Simulation summary

Task: estimate the PBEsol result for the scheelite-type calcium molybdate(001) surface (11.3 Å thin film).
Answer: IP 7.40 eV

Task: estimate the r2SCAN result for the InGaB<sub>2</sub>As<sub>4</sub>(010) surface in No. 1 (3.7 Å thin film).
Answer: IP 5.42 eV

Task: estimate the HSE06 result for the ordered Ba<sub>0.5</sub>Sr<sub>0.5</sub>Cl<sub>2</sub>(11-20) surface in No. 166 (5.0 Å thin film).
Answer: IP 7.51 eV

Q: What does r2SCAN give for a sheet of titanium disulfide in No. 186 (3-layer) (remark: doubtful)?
A: The IP is 6.02 eV.

Q: What does PBEsol give for the cadmium sulfide(11-20) surface in No. 160 (8.2 Å thin film)?
A: The IP is 6.10 eV.
When CdS (P63mc) is measured, the ionisation energy is 7.26 eV (photoemission).

Q: What does r2SCAN give for the Mg<sub>2</sub>Ta<sub>2</sub>O<sub>7</sub>(010) surface in No. 2 (15.4 Å thin film)?
A: The IP is 7.05 eV.

Task: estimate the HISS+SOC result for the Zr<sub>2</sub>PtSi<sub>2</sub>(100) surface in No. 127 (6.3 Å thin film).
Answer: IP 3.94 eV

Task: estimate the HSE06 result for the indium tantalate(001) surface in No. 12 (13.2 Å thin film).
Answer: IP 9.42 eV

Task: estimate the HISS result for the iron(II) niobate(001) surface in No. 12 (6.0 Å thin film).
Answer: IP 5.94 eV

Task: estimate the PBEsol result for the hafnium oxide(100) surface in No. 12 (7.7 Å thin film).
Answer: IP 7.04 eV

Q: What does HISS give for a sheet of ordered HfS<sub>1.2</sub>Se<sub>0.8</sub> in No. 12 (number of layers: 1)?
A: The IP is 6.91 eV.

Task: estimate the MS0 result for the In<sub>3</sub>GaAl<sub>2</sub>N<sub>6</sub>(100) surface in No. 5 (9.9 Å thin film).
Answer: IP 5.26 eV